DFT results

We ran WC on rock-salt CdTe (Fm-3m) and found that its atomic volume is 26.6 Å^3/atom. Experiment gives CdTe (F-43m) a volume of 34.01 Å³/atom (diffraction).